First-principles data

Calculations on Rb$_2$NaScBr$_6$ [Fm-3m] with DFT-HSE06 yield a computed E$_g$ (direct) of 4.52 eV.
Calculations on LiHg2InS4 [I-42m] with DFT-HSE06 yield a computed E$_g$ (direct) of 1.80 eV.
Calculations on ZnSnSiO$_5$ [Pnnm] with r2SCAN+rVV10 yield a computed E$_g$ (direct) of 2.07 eV.
Calculations on C$_7$HN [Pnma] with DFT-HSE06 yield a computed E$_g$ (direct) of 0.38 eV.
Calculations on ZrSeF2 [P-1] with r2SCAN+rVV10 yield a computed E$_g$ (direct) of 0.68 eV.
With r2SCANh, we obtain for monoclinic ZnWO$_4$ a computed E$_g$ (direct) of 4.24 eV, a computed energy gap including spin-orbit interaction of 4.19 eV, a mass density of 7.96 g/cm^3 and a formation energy ΔE$_{cp}$ relative to the most competing phases of -56 meV/atom. Experiment gives ZnWO4 (P2/c) a density of 7.87 g/cm³.
With DFT-HSE06, we obtain for NaSc3Sb2O8 [P-3m1, #164] a computed E$_g$ (direct) of 3.87 eV.
With r2SCAN+rVV10, we obtain for ZnTe [P4/nmm] a computed E$_g$ (direct) of 0.78 eV. In experiments on ZnTe (F-43m), the band gap is 2.26 eV.
With DFT-HSE06, we obtain for Cd$_4$P$_2$I$_3$ [Pa-3] a computed E$_g$ (direct) of 2.60 eV.
Calculations on AgMg$_2$(PO$_4$)$_2$ [P2$_1$/c] with DFT-HSE06 yield a computed E$_g$ (direct) of 2.31 eV.
With r2SCAN+U+rVV10, we obtain for FeScSb$_2$O$_6$ [Pcc2] a computed E$_g$ (direct) of 2.28 eV.
Calculations on BaMgVF$_6$ [Pbcn] with r2SCAN+U yield a computed E$_g$ (direct) of 3.04 eV.
Calculations on Cu$_2$FeSc$_3$O$_7$ [R3m] with r2SCAN+U yield a computed E$_g$ (direct) of 1.43 eV.
With r2SCAN+rVV10, we obtain for YAu$_2$InSe$_5$ [P-1] a computed E$_g$ (direct) of 0.78 eV.
With DFT-HSE06, we obtain for Al2Si2O7 [C2/m] a computed E$_g$ (direct) of 7.30 eV.
Calculations on orthorhombic LaBO$_3$ with DFT-HSE06 yield a computed E$_g$ (direct) of 6.70 eV, a mass density of 5.31 g/cm^3 and a formation energy ΔE$_{cp}$ relative to the most competing phases of -62 meV/atom. When LaBO3 (high-temperature monoclinic, P21/m) is measured, the density is 5.12 g/cm³ (X-ray density).